Calculated properties

Ti2PbSrO6 (Imm2, no. 44) / SevenNet-0 (machine-learned potential) / ΔH_f: -2.76 eV atom⁻¹
GeSnS4 (I-4) / r²SCAN / ΔH_f: -0.42 eV atom⁻¹
CuGeO2 (P4/nmm, no. 129) / GGA-PBE / ΔH_f: -0.74 eV atom⁻¹
PdCoGe2 (P21, no. 4) / GGA-PBEsol / ΔH_f: -0.26 eV atom⁻¹
AlV2C MAX phase (P63/mmc, no. 194) / WC (remark: doubtful: it includes the strain energy of another functional's geometry) / ΔH_f: -0.55 eV atom⁻¹; vs experiment: formation enthalpy = -188 kJ/mol (give or take 0.037, at 298 K, from a reaction's equilibrium temperature)
Zr2Hf3N5 (R-3m, no. 166) / GGA-PBEsol (remark: doubtful: it includes the strain energy of another functional's geometry) / ΔH_f: -2.19 eV atom⁻¹
NaCr3N (P-4m2, no. 115) / GGA-PBE / ΔH_f: 0.33 eV atom⁻¹
Cd5S3SeTe (Imm2) / DFT-LDA / ΔH_f: -0.56 eV atom⁻¹
TiMoS2Se2, sheet / GGA-PBE / ΔH_f: -0.88 eV atom⁻¹
Hf2N2S (P-3m1, no. 164) / GGA-PBEsol / ΔH_f: -1.90 eV atom⁻¹
AlInBN3 (P3m1, no. 156) / rev-vdW-DF2 / ΔH_f: -0.12 eV atom⁻¹
InAlN2 (I-42d) / GGA-PBEsol / ΔH_f: -0.71 eV atom⁻¹
SnMgCTe (R3m, no. 160) / GGA-PBEsol / ΔH_f: 0.55 eV atom⁻¹
In6P4SbAs (Pm, no. 6) / GGA-PBEsol / ΔH_f: -0.15 eV atom⁻¹
BaGeMoO6 (P312) / GGA-PBE / ΔH_f: -2.13 eV atom⁻¹
AuBe5-type ZrNi5 (F-43m) / GGA-PBEsol / ΔH_f: -0.34 eV atom⁻¹; vs experiment: formation enthalpy = -209.9 kJ/mol (powder, calorimetry)